Computed values

According to PET-OMat-S (machine-learned potential), Ba2IrO6Sc (space group #225) has a longitudinal speed of sound in a polycrystal of 5.992 km/s, a transverse speed of sound in a polycrystal of 3.422 km/s and an elastic Debye temperature of 470.5 K. According to PBEsol, CrTa4NbGe6 (space group P2/m) has a longitudinal speed of sound in a polycrystal of 4.547 km/s, a transverse speed of sound in a polycrystal of 2.230 km/s and an elastic Debye temperature of 288.6 K. According to PET-OMAD-S (machine-learned potential), B3CHf4 (space group #221) has a longitudinal speed of sound in a polycrystal of 5.370 km/s, a transverse speed of sound in a polycrystal of 3.099 km/s and an elastic Debye temperature of 431.4 K. According to r2SCAN, Ir7Pb (space group #225) has a longitudinal speed of sound in a polycrystal of 5.040 km/s, a transverse speed of sound in a polycrystal of 2.822 km/s and an elastic Debye temperature of 377.6 K. According to PET-OMat-S (machine-learned potential), cubic AgO3Ta (at the lattice parameters of KTaO3) has a longitudinal speed of sound in a polycrystal of 5.837 km/s, a transverse speed of sound in a polycrystal of 3.040 km/s and an elastic Debye temperature of 430.1 K. At the MACE-MPA-0 (machine-learned potential) level, L12 Ir3Ta shows a longitudinal speed of sound in a polycrystal of 5.751 km/s, a transverse speed of sound in a polycrystal of 3.267 km/s and an elastic Debye temperature of 437.4 K. At the PET-MAD-S 1.6 (machine-learned potential) level, zinc-blende MgSe (space group F-43m) shows a longitudinal speed of sound in a polycrystal of 4.653 km/s, a transverse speed of sound in a polycrystal of 2.315 km/s and an elastic Debye temperature of 259.8 K. At the SevenNet-l3i5 (machine-learned potential) level, BaO3Ta (space group #221) shows a longitudinal speed of sound in a polycrystal of 5.763 km/s, a transverse speed of sound in a polycrystal of 3.001 km/s and an elastic Debye temperature of 413.9 K. At the r2SCAN level, Cu4IrNi3 (space group #35) shows a longitudinal speed of sound in a polycrystal of 5.184 km/s, a transverse speed of sound in a polycrystal of 2.589 km/s and an elastic Debye temperature of 382.5 K. At the MACE-MPA-0 (machine-learned potential) level, I6K2Ta (space group #225) shows a longitudinal speed of sound in a polycrystal of 2.081 km/s, a transverse speed of sound in a polycrystal of 1.151 km/s and an elastic Debye temperature of 109.8 K. According to PBEsol, Al4N3P (space group #8) has a longitudinal speed of sound in a polycrystal of 9.233 km/s, a transverse speed of sound in a polycrystal of 5.089 km/s and an elastic Debye temperature of 725.6 K. At the PET-OMat-S (machine-learned potential) level, VTaMoIr (space group F-43m) shows a longitudinal speed of sound in a polycrystal of 5.098 km/s, a transverse speed of sound in a polycrystal of 2.587 km/s and an elastic Debye temperature of 347.1 K. According to PBEsol, Cr5Co3 (space group Cmmm) has a longitudinal speed of sound in a polycrystal of 7.038 km/s, a transverse speed of sound in a polycrystal of 3.701 km/s and an elastic Debye temperature of 558.3 K. At the SevenNet-0 (machine-learned potential) level, rock-salt RbCl (space group Fm-3m) shows a longitudinal speed of sound in a polycrystal of 2.880 km/s, a transverse speed of sound in a polycrystal of 1.646 km/s and an elastic Debye temperature of 162.2 K. In the lab, it shows a longitudinal speed of sound of 3.077 km/s (isotropic speed), a transverse speed of sound of 1.65 km/s (rock salt, 300 K, Hill average of single-crystal elastic constants, resonance) and a Debye temperature of 165 K (calorimetric, low-temperature limit). According to PET-OMat-S (machine-learned potential), NiZnGe6N6 (space group Fm-3m) has a longitudinal speed of sound in a polycrystal of 3.915 km/s, a transverse speed of sound in a polycrystal of 1.555 km/s and an elastic Debye temperature of 165.3 K. At the HSE06 level, AuMn4Ta (space group #216) (remark: doubtful) shows a longitudinal speed of sound in a polycrystal of 4.138 km/s, a transverse speed of sound in a polycrystal of 2.407 km/s and an elastic Debye temperature of 312.1 K.